Calculated properties

Calculations on tetragonal LiLaP2O7 (space group I-4m2) with PW91 (remark: doubtful) yield a DOS within ~0.4 eV of EF of 0.067 states/eV per atom.

Calculations on HfTi3Si3Ge (space group Pm) (-1% uniaxial strain along [001]) with GGA-PBE yield a maximum first-shell bond length around silicon of 2.860 angstrom and an average transverse strain of 0.287 %.

In experiments on unstrained Co0.5Pd0.5 (alloy, Fm-3m), the ordered moment is 1.97 μB (for Co, magnetic diffuse neutron scattering). With r2SCAN+rVV10, we obtain for hexagonal CoPd (space group P-6m2) (on the lattice of CoFe) a DOS within ~0.2 eV of EF of 0.627 states/eV per atom, an average band velocity magnitude at EF of 4.944 10⁵ m/s, a spin polarization around the Fermi energy of -68.36 % and a highest spin magnetic moment among all atomic sites of 1.812 μ_B.

Calculations on orthorhombic InSbPAs (space group Pmm2) with PET-OMAD-S (machine-learned potential) yield a heat of formation of 0.00 eV per atom.

Calculations on monoclinic CrCoSi6As6 (space group P2_1) with GGA-PBE yield a volume of 18.4 Å³/atom.

Calculations on hexagonal Ti3Co3SiGe2 (space group P-62c) with GGA-PBE yield a net magnetic moment μ of 0.06 Bohr magnetons per atom.

With HSE06@PBE, we obtain for tetragonal bismuth oxyselenide (Bi2O2Se) (space group I4/mmm) a calculated band-gap energy of 1.20 eV.

As measured, BaLaMn2O6 (P4/mmm) has a saturation moment per atom of 0.6 μB (A-site ordered perovskite, tetragonal, in 5 T field, magnetization). Calculations on BaLaMn2O6 (space group P4/mmm) with r²SCAN yield a net magnetic moment μ of 0.70 Bohr magnetons per atom.

With GGA-PBEsol, we obtain for CaSrHf2O6 (space group P4/mmm) (remark: without LO-TO splitting) an ω_max(Γ) of 830 1/cm.

With revTPSS, we obtain for β-germanium nitride (space group P6_3/m) (started as P63) a calculated band-gap energy of 1.78 eV.

With r²SCAN, we obtain for GaB2P3 (space group P3m1) a DOS within ~0.4 eV of EF of 0.050 states/eV per atom.

With rev-vdW-DF2, we obtain for hexagonal WSbBr (space group P-6m2) a calculated band-gap energy of 0.00 eV.